First-principles data

The (100) surface of Ti2SiGe [C2/m] (6.6 Å film) was studied in WC (remark: doubtful: it includes the strain energy of another functional's geometry), where its E_surf equals 1.19 J/m^2.
Pd2Au3Ag [C2/m] was studied in PBEsol+SOC, where its D(E) averaged from about 0.2 eV below to about 0.2 eV above EF equals 0.361 states/eV per atom.
Within DFT (PBEsol), a (110)-oriented slab of PdSn4 (~8 Å thick, outermost Sn replaced by Al) (remark: doubtful) is found to have a D(E) averaged from about 0.2 eV below to about 0.2 eV above EF of 0.540 states/eV per atom.
Within DFT-LDA, the D019 Mg3Sn(0001) surface (thickness t = 10.3 Å) is found to have a D(E) averaged from about 0.2 eV below to about 0.2 eV above EF of 0.343 states/eV per atom.
the TaMnSi4(100) surface [C2/m, monoclinic] (thickness t = 15.6 Å) was studied in DFT (PBE), where its E_vac − EF equals 4.61 eV.
A sheet of Ga2TeSe [R3m] (2 layers) was studied in HSE06@PBE, where its calculated lowest direct bandgap equals 1.586 eV. Measurements on GaTe0.5Se0.5 (alloy, monoclinic, C2/m) find a band gap of 1.8 eV (nanostructure, photoluminescence).
Sn2S3Te [Pmc2_1, orthorhombic] was studied in PBE+D3(BJ), where its formation energy equals -0.38 eV/atom.
Zr2N [P4_2/mnm, tetragonal] was studied in DFT (PBEsol), where its atomic volume equals 15.7 A^3/atom.
In2SbAs [P-4m2, tetragonal] was studied in SevenNet-l3i5 (machine-learned potential), where its atomic volume equals 33.0 A^3/atom.
Within r2SCAN meta-GGA, In2Ga3PAs4 [Cm, monoclinic] is found to have a unit cell dimension a of 7.107 Å, a lattice parameter b of 4.105 Å and a cell length c of 16.94 Å.
Within DFT (PBE), the AlGaPAs(010) surface [Pmc2_1, orthorhombic] (thickness t = 6.8 Å) is found to have a calculated lowest direct bandgap of 1.441 eV.
MgCdZn6O8 [Cm] was studied in MACE-MPA-0 (machine-learned potential), where its formation energy equals -1.66 eV/atom.
the LiAuAsCl(010) surface [Pmmn, orthorhombic] (thickness t = 7.1 Å) was studied in DFT (PBE), where its E_vac − EF equals 4.82 eV.
Within HSE06 hybrid DFT, Na3MnCAsO7 [P2_1/m, monoclinic] is found to have a calculated band gap of 3.50 eV.
Pt2TeS3 [P-3m1, trigonal] was studied in r2SCAN+D3(BJ), where its mass per unit volume equals 8.142 g/cc, its average nearest-neighbor distance equals 2.437 Å, its unit cell dimension a equals 7.273 Å, its cell length c equals 5.466 Å, its mean interatomic distance between sulfur and its 3 nearest neighbouring atoms equals 2.394 Å and its mean interatomic distance between tellurium and its 3 nearest neighbouring atoms equals 2.682 Å.
Within DFT (PBE), a neutral La vacancy in ZnLa2TiO6 [R-3] (30-atom cell) (remark: doubtful: the moment doesn't fit the electron count, so bands are partly filled on this k-mesh) is found to have a cell spin magnetic moment of 2.236 μ_B and a largest local magnetic moment (spin contribution) of 0.287 μ_B.
Within HSE06@PBE, a sheet of HfSSe [P3m1] (4 layers) is found to have a calculated lowest direct bandgap of 2.494 eV.
the PbSnSe2(11-20) surface [R-3m, rhombohedral] (thickness t = 8.5 Å) was studied in HSEsol, where its calculated band gap equals 1.24 eV.
the MgAs2O6(100) surface [P4_2/mnm, tetragonal] (thickness t = 4.5 Å) was studied in HSE06@PBE, where its calculated band gap equals 4.28 eV.
A 2D slab of 3R-molybdenum disulfide (4 monolayers) was studied in HSE06 hybrid DFT, where its calculated band gap equals 1.46 eV.
the WMo(010) surface [Cmmm, orthorhombic] (thickness t = 6.7 Å) was studied in DFT (PBEsol) (remark: doubtful: it includes the strain energy of another functional's geometry), where its E_surf equals 3.41 J/m^2.
A 2D slab of Ge2SSe [Pmc2_1, orthorhombic] (2 monolayers) was studied in rev-vdW-DF2, where its average nearest-neighbor distance equals 2.480 Å, its z_max − z_min of the atomic positions equals 7.998 Å and its mean spacing of neighbouring layers equals 5.372 Å.
Within DFT-LDA, RbMgCl3 (rubidium magnesium chloride) [P6_3/mmc, hexagonal] (remark: doubtful: it includes the strain energy of another functional's geometry) is found to have a formation energy of -2.11 eV/atom.
Zn2SeTe [P3m1, trigonal] was studied in PW91 (remark: without LO-TO splitting), where its maximum zone-center phonon frequency (no LO-TO splitting) equals 210 1/cm.
the Cd4HgTe5(100) surface [Imm2, orthorhombic] (thickness t = 6.9 Å) was studied in DFT (PBE), where its valence band maximum below the vacuum level equals 5.11 eV.
the ZrSiC2(11-20) surface [P6_3mc, hexagonal] (thickness t = 8.3 Å) was studied in optB88-vdW, where its calculated lowest direct bandgap equals 1.053 eV.
Silicon at the phosphorus position (SiP) in wurtzite boron phosphide (substitution level 1/18) was studied in PBE+D3(BJ) (remark: doubtful: it includes the strain energy of another functional's geometry), where its energy of substitution equals 1.63 eV.
A 2D slab of Bi3SbSeTe5 [Cm, monoclinic] (2 monolayers) was studied in r2SCAN+rVV10 (remark: doubtful), where its valence band maximum below the vacuum level equals 5.39 eV.
Phosphorus at the nitrogen position (PN) (site 3 of 4) in Ta3Mo3N4 [P4mm, tetragonal] (dopant: P, 6.25%) was studied in DFT (PBEsol), where its unit cell dimension a equals 3.039 Å, its cell length c equals 12.60 Å, its average nearest-neighbor distance at the 6-coordinate dopant site equals 2.326 Å and its change in average atomic volume equals 2.274 %.
A neutral O vacancy (site 2 of 8) in HfTi3O8 [Pm] (24-atom cell, from the pure elements) was studied in DFT (PBE), where its formation energy E_f equals 6.14 eV.
Within TPSS, N substituting for B in AlB2-type YB2 [P6/mmm] (under -1% of biaxial strain in the (0001) plane, 1 in 16) is found to have a D(E) averaged from about 0.4 eV below to about 0.4 eV above EF of 0.303 states/eV per atom.
The (100) surface of Pt2GeSi [Pmn21] (3.6 Å film) was studied in DFT (PBE) (remark: doubtful: it includes the strain energy of another functional's geometry), where its E_surf equals 0.80 J/m^2.